Computed values

* Sc2Ge2S5 (P-3m1): rev-vdW-DF2 atomic volume 20.7 Å^3/atom
* trigonal ordered Ga₀.₅Al₀.₅As₀.₅Sb₀.₅ (P3m1): LDA atomic volume 25.0 Å^3/atom
* tetragonal V₃B₂ (P4/mbm): PBE atomic volume 9.9 Å^3/atom; vs lab value: volume 10.02 Å³/atom (diffraction)
* orthorhombic ordered ZrGa₀.₂₅Al₀.₇₅ (Pmmm): MACE-MPA-0 (machine-learned potential) atomic volume 19.2 Å^3/atom
* Hf2ZrSiO8 (I-4): PBEsol atomic volume 10.5 Å^3/atom
* orthorhombic ordered WGe₀.₅Si₁.₅ (Amm2): PBE atomic volume 14.1 Å^3/atom
* Na2Li (P-3m1): PET-MAD-S 1.6 (machine-learned potential) atomic volume 32.6 Å^3/atom
* monoclinic ordered Ta₀.₅Nb₀.₅AsP (Cm): PET-OMat-S (machine-learned potential) atomic volume 17.3 Å^3/atom
* triclinic Pt₃PdBi₃Sb₅ (P1): MACE-MPA-0 (machine-learned potential) atomic volume 24.7 Å^3/atom
* α-iron: PBEsol atomic volume 10.8 Å^3/atom; vs lab value: volume 11.84 Å³/atom (diffraction)
* monoclinic Pd₂Ni₃ (C2/m): PBE atomic volume 12.8 Å^3/atom
* tetragonal ordered Hf₀.₅Ti₀.₅O₂ (I4₁/a): PBEsol atomic volume 10.5 Å^3/atom
* orthorhombic copper(II) sulfide (Cmcm): PBE atomic volume 17.1 Å^3/atom; vs lab value: volume 16.71 Å³/atom (8 K, diffraction)
* LiAuSn2 (P-3m1): LDA atomic volume 21.1 Å^3/atom
* CaH2O2 (P-3m1): PBE+D3(BJ) atomic volume 10.6 Å^3/atom; vs lab value: volume 10.96 Å³/atom (diffraction)
* orthorhombic ordered Mg₀.₅Cd₀.₅B₂H₈ (Cmm2): PET-OMat-S+D3(BJ) (machine-learned potential) atomic volume 8.8 Å^3/atom